Calculations on C$_{18}$H$_{36}$Cl$_{4}$N$_{8}$O$_{6}$Pt (space group P-1) with r2SCAN+rVV10 shifted to the HSE06 gap yield a static refractive index n(0) of 1.73, an ion-clamped dielectric constant of 3.00, a refractive index n (λ = 589 nm) of 1.78, a long-wavelength birefringence of 0.174, an optical birefringence at 589 nm of 0.209 and an Abbe number (ν$_{d}$) of 21.

With r2SCAN shifted to the HSE06 gap, we obtain for Li2RuCdH6 (space group Cm) a static refractive index n(0) of 1.83, an ion-clamped dielectric constant of 3.34, a refractive index n (λ = 589 nm) of 1.88, a long-wavelength birefringence of 0.254, an optical birefringence at 589 nm of 0.290 and an Abbe number (ν$_{d}$) of 24.

With r2SCAN+U+rVV10 shifted to the HSE06 gap, we obtain for VK$_{2}$I$_{4}$Br$_{2}$ (space group C2/m) a static refractive index n(0) of 2.48, an ion-clamped dielectric constant of 6.15, a refractive index n (λ = 589 nm) of 1.71, a long-wavelength birefringence of 0.328, an optical birefringence at 589 nm of 0.389 and a photon energy at which the direct absorption coefficient reaches 1 μm⁻¹ of 1.33 eV.

Calculations on OsScO$_{4}$ (space group P2$_{1}$/c) with r2SCAN shifted to the HSE06 gap yield a static refractive index n(0) of 2.71, an ion-clamped dielectric constant of 7.34, a refractive index n (λ = 589 nm) of 3.49, a long-wavelength birefringence of 0.313, an optical birefringence at 589 nm of 1.038 and a photon energy at which the direct absorption coefficient reaches 1 μm⁻¹ of 2.21 eV.

With r2SCAN shifted to the HSE06 gap, we obtain for V$_{2}$AgO$_{6}$H (space group C2/c) a static refractive index n(0) of 2.09, an ion-clamped dielectric constant of 4.36, a refractive index n (λ = 589 nm) of 2.20, a long-wavelength birefringence of 0.182, an optical birefringence at 589 nm of 0.230 and an Abbe number (ν$_{d}$) of 12.

With r2SCAN+rVV10 shifted to the HSE06 gap, we obtain for Na3TlAs2 (space group Ibam) a static refractive index n(0) of 2.81, an ion-clamped dielectric constant of 7.89, a refractive index n (λ = 589 nm) of 3.89, a long-wavelength birefringence of 0.488, an optical birefringence at 589 nm of 1.189 and a photon energy at which the direct absorption coefficient reaches 1 μm⁻¹ of 1.80 eV.

Calculations on PaGaTl$_{2}$F$_{8}$ (space group I-4m2) with r2SCAN shifted to the HSE06 gap yield a static refractive index n(0) of 1.77, an ion-clamped dielectric constant of 3.12, a refractive index n (λ = 589 nm) of 1.81, a long-wavelength birefringence of 0.004, an optical birefringence at 589 nm of 0.005 and an Abbe number (ν$_{d}$) of 25.

Calculations on NpSe$_{2}$I$_{2}$ (space group C2/m) with r2SCAN+rVV10 shifted to the HSE06 gap yield a static refractive index n(0) of 2.47, an ion-clamped dielectric constant of 6.08, a refractive index n (λ = 589 nm) of 2.67, a long-wavelength birefringence of 0.203, an optical birefringence at 589 nm of 0.651 and a photon energy at which the direct absorption coefficient reaches 1 μm⁻¹ of 1.69 eV.

Calculations on Sr$_{3}$As$_{2}$ (strontium arsenide) (space group I-42d) with r2SCAN+rVV10 shifted to the HSE06 gap yield a static refractive index n(0) of 2.97, an ion-clamped dielectric constant of 8.84, a refractive index n (λ = 589 nm) of 3.10, a long-wavelength birefringence of 0.064, an optical birefringence at 589 nm of 0.084 and a photon energy at which the direct absorption coefficient reaches 1 μm⁻¹ of 0.54 eV.

Calculations on NpMgCl$_{6}$ (space group R-3) with r2SCAN+rVV10 shifted to the HSE06 gap yield a static refractive index n(0) of 1.84, an ion-clamped dielectric constant of 3.39, a refractive index n (λ = 589 nm) of 1.88, a long-wavelength birefringence of 0.010, an optical birefringence at 589 nm of 0.013 and an Abbe number (ν$_{d}$) of 27.

Calculations on CsTl2PuI6 (space group P1) with r2SCAN+rVV10 shifted to the HSE06 gap yield a static refractive index n(0) of 1.95, an ion-clamped dielectric constant of 3.80, a refractive index n (λ = 589 nm) of 2.02, a long-wavelength birefringence of 0.010, an optical birefringence at 589 nm of 0.013 and a photon energy at which the direct absorption coefficient reaches 1 μm⁻¹ of 3.05 eV.

Experimentally, TlInS2 (C2/c) has a refractive index of 2.7 (at 700 nm, in the basal plane, 300 K, reflection and transmission) and an electronic permittivity of 6.55 (in the basal plane, 300 K, Wemple-DiDomenico fit to the visible and near-infrared index). With r2SCAN shifted to the HSE06 gap, we obtain for TlInS2 (space group R-3m) a static refractive index n(0) of 2.93, an ion-clamped dielectric constant of 8.56, a refractive index n (λ = 589 nm) of 3.36, a long-wavelength birefringence of 0.317, an optical birefringence at 589 nm of 0.617 and a photon energy at which the direct absorption coefficient reaches 1 μm⁻¹ of 2.05 eV.

With r2SCAN+U shifted to the HSE06 gap, we obtain for Sn$_{3}$CrBa$_{4}$O$_{12}$ (space group Im-3m) a static refractive index n(0) of 2.07, an ion-clamped dielectric constant of 4.29, a refractive index n (λ = 589 nm) of 2.15, a photon energy at which the direct absorption coefficient reaches 1 μm⁻¹ of 2.51 eV, a theoretical blueshift of the absorption onset from the bandgap of 0.20 eV and a photon energy at which the direct absorption coefficient reaches 10 μm⁻¹ of 3.01 eV.

Calculations on KAsBr3 (space group C2/m) with r2SCAN+rVV10 shifted to the HSE06 gap yield a static refractive index n(0) of 1.86, an ion-clamped dielectric constant of 3.46, a refractive index n (λ = 589 nm) of 1.93, a long-wavelength birefringence of 0.188, an optical birefringence at 589 nm of 0.221 and an Abbe number (ν$_{d}$) of 15.

With r2SCAN+rVV10 shifted to the HSE06 gap, we obtain for OsI2F2 (space group Cmmm) a static refractive index n(0) of 2.53, an ion-clamped dielectric constant of 6.39, a refractive index n (λ = 589 nm) of 2.98, a long-wavelength birefringence of 0.677, an optical birefringence at 589 nm of 0.987 and a photon energy at which the direct absorption coefficient reaches 1 μm⁻¹ of 1.69 eV.

Calculations on CsDyMnCl6 (space group P312) with r2SCAN+U+rVV10 shifted to the HSE06 gap yield a static refractive index n(0) of 1.65, an ion-clamped dielectric constant of 2.71, a refractive index n (λ = 589 nm) of 1.67, a long-wavelength birefringence of 0.006, an optical birefringence at 589 nm of 0.007 and an Abbe number (ν$_{d}$) of 42.

Calculations on VSnF$_{4}$ (space group Cmmm) with r2SCAN+U shifted to the HSE06 gap yield a static refractive index n(0) of 1.77, an ion-clamped dielectric constant of 3.15, a refractive index n (λ = 589 nm) of 1.86, a long-wavelength birefringence of 0.104, an optical birefringence at 589 nm of 0.174 and a photon energy at which the direct absorption coefficient reaches 1 μm⁻¹ of 2.43 eV.

With r2SCAN+U shifted to the HSE06 gap, we obtain for V$_{2}$URbO$_{8}$ (space group P-3m1) a static refractive index n(0) of 1.87, an ion-clamped dielectric constant of 3.52, a refractive index n (λ = 589 nm) of 1.93, a long-wavelength birefringence of 0.070, an optical birefringence at 589 nm of 0.068 and an Abbe number (ν$_{d}$) of 22.

With r2SCAN+rVV10 shifted to the HSE06 gap, we obtain for Sr11P10 (space group Immm) a static refractive index n(0) of 2.94, an ion-clamped dielectric constant of 8.62, a refractive index n (λ = 589 nm) of 3.69, a long-wavelength birefringence of 0.044, an optical birefringence at 589 nm of 0.261 and a photon energy at which the direct absorption coefficient reaches 1 μm⁻¹ of 1.47 eV.

With r2SCAN shifted to the HSE06 gap, we obtain for chlorothionite K$_{2}$CuSO$_{4}$Cl$_{2}$ a static refractive index n(0) of 1.59, an ion-clamped dielectric constant of 2.52, a refractive index n (λ = 589 nm) of 1.61, a long-wavelength birefringence of 0.095, an optical birefringence at 589 nm of 0.111 and an Abbe number (ν$_{d}$) of 42.

With r2SCAN shifted to the HSE06 gap, we obtain for PtY$_{2}$SrO$_{5}$ (space group P4/mbm) a static refractive index n(0) of 2.14, an ion-clamped dielectric constant of 4.60, a refractive index n (λ = 589 nm) of 2.20, a long-wavelength birefringence of 0.051, an optical birefringence at 589 nm of 0.059 and an Abbe number (ν$_{d}$) of 29.

With r2SCAN+rVV10 shifted to the HSE06 gap, we obtain for Cd$_{2}$SbP$_{2}$I (space group C2/c) a static refractive index n(0) of 3.01, an ion-clamped dielectric constant of 9.09, a refractive index n (λ = 589 nm) of 3.53, a long-wavelength birefringence of 0.038, an optical birefringence at 589 nm of 0.123 and a photon energy at which the direct absorption coefficient reaches 1 μm⁻¹ of 2.35 eV.

Calculations on Rb3VO(CO3)(O2)2 (space group Cm) with r2SCAN shifted to the HSE06 gap yield a static refractive index n(0) of 1.67, an ion-clamped dielectric constant of 2.79, a refractive index n (λ = 589 nm) of 1.70, a long-wavelength birefringence of 0.031, an optical birefringence at 589 nm of 0.037 and an Abbe number (ν$_{d}$) of 35.

With r2SCAN shifted to the HSE06 gap, we obtain for Ga$_{11}$O$_{15}$N (space group P1) a static refractive index n(0) of 1.91, an ion-clamped dielectric constant of 3.66, a refractive index n (λ = 589 nm) of 1.95, a long-wavelength birefringence of 0.028, an optical birefringence at 589 nm of 0.026 and an Abbe number (ν$_{d}$) of 38.